Simulation summary

With r2SCAN, we obtain for Ga₃AlNAs₃ (No. 160) a formation energy of -0.29 eV/atom. Calculations on PbHg₃S₂Se₂ (No. 25) (ordered Aem2 structure) with LDA (remark: doubtful: it includes the strain energy of another functional's geometry) yield a formation energy of -0.28 eV/atom. Calculations on BSF (Amm2) with SevenNet-l3i5+D3(BJ) (machine-learned potential) yield a formation energy of -1.45 eV/atom. With PBEsol, we obtain for V₃Co₂ (No. 123) a formation energy of -0.06 eV/atom. Calculations on UPdSn (No. 191) with PBEsol yield a formation energy of -0.21 eV/atom. Calculations on InGaP2 (R3m) (R3m order with 25% unlike pairs) with PET-MAD-S 1.6+D3(BJ) (machine-learned potential) yield a formation energy of -0.40 eV/atom. With HSE06, we obtain for YMn₃Zn₉ (No. 12) (remark: not the ground state; doubtful: it includes the strain energy of another functional's geometry) a formation energy of -0.04 eV/atom. With optB88-vdW, we obtain for NbV2Ge6 (C222) (remark: doubtful: it includes the strain energy of another functional's geometry) a formation energy of -0.14 eV/atom. Calculations on Au4CuZnGa2 (P4/mmm) with HSE06 (remark: doubtful: it includes the strain energy of another functional's geometry) yield a formation energy of -0.15 eV/atom. With PBEsol, we obtain for Cu₂SnSeS₂ (No. 9) a formation energy of -0.33 eV/atom. With r2SCAN, we obtain for Ba₄Pd₄Li₃AgZn₄ (No. 160) a formation energy of -0.42 eV/atom. Calculations on MoNb₂Si₃Ge₃ (No. 5) with HSE06 yield a formation energy of -0.42 eV/atom. Calculations on CoPtBr6 (C2/m) (spins ferromagnetic) with rVV10 yield a formation energy of -0.55 eV/atom. Calculations on KZnSbBr2Cl4 (C2) with r2SCAN+rVV10 yield a formation energy of -1.38 eV/atom. With PBEsol, we obtain for Cu₂CdSnS₂Se₂ (No. 38) a formation energy of -0.38 eV/atom. With PBEsol, we obtain for Ni8Ge (I4/mmm) a formation energy of -0.13 eV/atom. Calculations on CrZn₃ (No. 139) with HSE06 yield a formation energy of 0.00 eV/atom. With HSE06, we obtain for Nb₃WTi₂C₆ (No. 164) a formation energy of -0.67 eV/atom. With PBEsol, we obtain for AgSbSeS (R3m) a formation energy of -0.19 eV/atom. With HSE06, we obtain for TiPdTe₄ (No. 8) (remark: doubtful: it includes the strain energy of another functional's geometry) a formation energy of -0.58 eV/atom. Calculations on Ta₂Ni₃PdAu₂ (No. 72) (Ibam configuration, 50% heteroatomic pairs) with PBEsol yield a formation energy of -0.23 eV/atom. With r2SCAN, we obtain for HfSiO4 (P-4m2) a formation energy of -2.90 eV/atom. In experiments on HfSiO4 (I41/amd), the formation enthalpy is -2050 kJ/mol (powder, 298 K, drop solution calorimetry). Calculations on LuScTa₂N₄O₂ (No. 42) with mBEEF (remark: doubtful: it includes the strain energy of another functional's geometry) yield a formation energy of -1.86 eV/atom. Calculations on C₈H₁₈N₂Se₄ (No. 12) with rVV10 yield a formation energy of -0.07 eV/atom.